Simulation summary

compound	symmetry	system	experiment	method	remark	result
CaCdZn6S8	P-42m	-	-	PBE	-	θ_D from elastic constants 284.7 K
Ga2AlN3	P3m1	+0.8% uniaxial strain along [0001]	-	SevenNet-0 (machine-learned potential)	-	mean atomic volume 11.4 A^3/atom
MoSeTe	-	sheet	-	HSE06	doubtful	valence band maximum below the vacuum level 5.90 eV
ordered PbSe0.5Te0.5	Pmc21	+3% biaxial strain in the (100) plane	-	GFN1-xTB (tight binding)	-	mean atomic volume 30.1 A^3/atom
TaSiC2	P63mc	-	-	PBE	-	E_f 0.06 eV per atom
Ga3AlP3As	R3m	-4.5% biaxial strain in the (11-20) plane	-	PBE	-	theoretical electronic band gap 0.47 eV
ordered PdTe0.5Se0.5	P-6m2	at 3 GPa	-	PBEsol	-	density of states N(E) averaged over approximately E_F ± 0.4 eV 0.702 states/eV per atom
hexagonal molybdenum phosphide	-	at 10 GPa	-	r2SCAN+rVV10	-	density of states N(E) averaged over approximately E_F ± 0.2 eV 0.338 states/eV per atom; average Fermi velocity 6.908 10⁵ m/s
HfSi5N8	R-3m	-	-	revTPSS	-	theoretical minimum direct energy gap 1.866 eV
Zr2VWSe8	-	free-standing 2D crystal	-	PBEsol	not the ground state	work function φ 5.09 eV
ordered Sn1.5Ge0.5SiN4	Pm	-0.75% biaxial strain in the (010) plane	-	PBEsol	-	longest N bond length in the first coordination shell 2.023 Å; lattice strain perpendicular to the (010) planes 0.326 %
ordered Hg0.5Zn0.5Se0.5Te0.5	Pmm2	-	-	Stillinger-Weber (force field)	-	frequency of the lowest Γ-point optical mode (negative values denote imaginary frequencies) 79.29 1/cm
LaIrGe	I41md	+1.6% uniaxial strain along [001], other dimensions held	-	r²SCAN	-	density of states N(E) averaged over approximately E_F ± 0.2 eV 0.453 states/eV per atom; strain-induced change in total energy 3.748 meV atom⁻¹; uniaxial stress (tension positive) 3.106 GPa
GaAl3S4	I-42m	-	-	PW91	doubtful: it includes the strain energy of another functional's geometry	E_f -0.48 eV per atom
TaMoSe4	-	free-standing 2D crystal, -2.4% biaxial strain in its plane	-	PBEsol	-	work function φ 5.42 eV
ordered Ga0.5Al0.5Sb	P-4m2	-	-	PBE	-	mean atomic volume 30.0 A^3/atom
InAu2N	P4/mmm	-	-	RPBE	doubtful	arithmetic mean of the Voigt and Reuss shear moduli 8.24 GPa; aggregate Young's modulus Y (VRH) 23.36 GPa; C11 114.0 GPa; C12 60.75 GPa; C13 29.55 GPa; C33 40.10 GPa
beta-Hg	I4/mmm	-	Debye temperature = 93 K (β (tetragonal))	r²SCAN	doubtful: it relaxed to a cell whose proportions differ from the given one's by over 8%	θ_D from elastic constants 57.79 K
antimony trisulfide	C2/m	-	Sb2S3 (Pnma): volume = 24.22 Å³/atom (128 K, diffraction)	PET-OMAD-S+D3(BJ) (machine-learned potential)	-	mean atomic volume 21.8 A^3/atom
RbCoZn3F9	P1	-	-	PBE+U	-	maximum spin magnetic moment on a single atom 2.800 μ_B
ordered InP0.4As0.6	R3m	+1.5% biaxial strain in the (11-20) plane	-	GFN1-xTB (tight binding)	-	mean atomic volume 27.8 A^3/atom
IrCu	R-3m	-	-	PW91	doubtful: it includes the strain energy of another functional's geometry	E_f 0.12 eV per atom
GeSi3O8	P2/m	-1.2% uniaxial strain along [100]	-	rev-vdW-DF2	-	strain-induced change in total energy 1.102 meV atom⁻¹; uniaxial stress (tension positive) -3.239 GPa
Ta2ZrMoC2	P3m1	-	-	PET-OMAD-S (machine-learned potential)	-	mean atomic volume 13.9 A^3/atom